| Crystal | Symmetry | System | Theory | Remark | Result | expt. |
|---|---|---|---|---|---|---|
| CrIr2MoO10 | P1 | - | r2SCAN meta-GGA | - | atomic volume 10.6 Å^3/atom | - |
| Hf3Cr3Si3H2 | Pmmn | double counting: fixed, bands: r2scan, kelvin: 600 | r2SCAN+DMFT at 600 K with a fixed double counting | - | magnetic-ion character at the poorer band edge in DMFT, set to 0 if gapless or if a wide band determines the gap 0.00 % | - |
| BiMnInTe4 | P3m1 | - | r2SCAN+rVV10 | - | formation energy per atom -0.39 eV atom⁻¹ | - |
| MnGeN2 | Pna21 | - | HSE06 hybrid DFT | - | calculated lowest direct bandgap 3.18 eV | - |
| Ni2HfO5 | P-1 | - | r2SCAN+U | - | formation energy per atom -1.86 eV atom⁻¹ | - |
| Mg3V7Si5O20 | C2/m | (11-1) surface plane | r2SCAN+U | may be polar | surface energy 1.97 J/m2 | - |
| VCo3Pd2 | C2/m | (001) surface | r2SCAN meta-GGA | - | workfunction 4.63 eV | - |
| Na2MnCoH6 | Fm-3m | - | r2SCAN meta-GGA | - | formation energy per atom -0.17 eV atom⁻¹ | - |
| CdZnTe2 | I-42d | - | HSE06 hybrid DFT | - | calculated lowest direct bandgap 1.81 eV; calculated band-gap energy (incl. SOC) 1.52 eV | - |
| YCo3Si | I-4m2 | - | r2SCAN meta-GGA | - | net magnetic moment μ 0.80 μB per atom | - |
| NaBiTiReO6 | R3 | - | HSE06 hybrid DFT | - | atomic volume 12.0 Å^3/atom | - |
| MgAl2O4 | I-42m | (112) surface plane | r2SCAN meta-GGA | - | surface energy 1.35 J/m2 | MgAl2O4 (spinel, Fd-3m): mean surface energy = 1.8 J/m² (surface enthalpy, derived indirectly, oxide melt solution calorimetry) |
| Ni2Fe3AlO8 | Imma | - | r2SCAN meta-GGA | - | calculated band gap Eg 1.27 eV | - |
| Pd3Se | Cmcm | - | r2SCAN meta-GGA | - | atomic volume 16.7 Å^3/atom | - |
| Fe2P-type Pt2Ge | P-62m | (21-31) surface | r2SCAN meta-GGA | - | surface energy 1.27 J/m2 | - |
| Ag3VO4 | Pmn21 | - | r2SCAN meta-GGA | - | atomic volume 15.0 Å^3/atom | Ag3VO4 (C2/c): volume = 14.58 Å³/atom (100 K, diffraction) |
| Cs2Ba4Fe4Sn3O17 | R32 | - | HSE06 hybrid DFT | - | calculated lowest direct bandgap 2.63 eV; crystallographic density Dx 5.45 g/cm3; energy relative to the most stable decomposition products 43 meV per atom | - |
| Nd2CuTiO6 | P-1 | - | r2SCAN meta-GGA | 4f moments left out | net magnetic moment μ 0.00 μB per atom | - |
| YCr6Sn2Ge4 | P6/mmm | - | DFT (PBEsol) | - | atomic volume 14.9 Å^3/atom | - |
| FeGe2 | I4/mcm | double counting: fixed, bands: pbesol, kelvin: 600 | PBEsol+DMFT at 600 K with a fixed double counting, paramagnetic | - | gap in the paramagnetic DMFT spectral function 0.0 eV; correlation-induced mass enhancement calculated with DMFT 2.65; γ per formula unit (DMFT) 33.1 mJ/(mol K²); largest long-lived local moment of the paramagnet along a single axis from dynamical mean-field theory 0.93 μ_B; maximum root-mean-square z component of the instantaneous local moment in DMFT 1.90 μ_B | FeGe2 (I4/mcm): band gap = 0 eV (metallic, no gap) |
| Sr2LaGaS5 | Ccce | - | r2SCAN meta-GGA | - | formation energy per atom -2.00 eV atom⁻¹ | - |
| Li2Si3S | R3m | - | r2SCAN meta-GGA | - | formation energy per atom -0.62 eV atom⁻¹ | - |
| ScMoN2 | F-43m | - | r2SCAN meta-GGA | - | formation energy per atom -1.39 eV atom⁻¹ | - |
| Cs2NaInBi2 | Ibam | - | HSEsol | - | calculated band gap Eg 0.76 eV | - |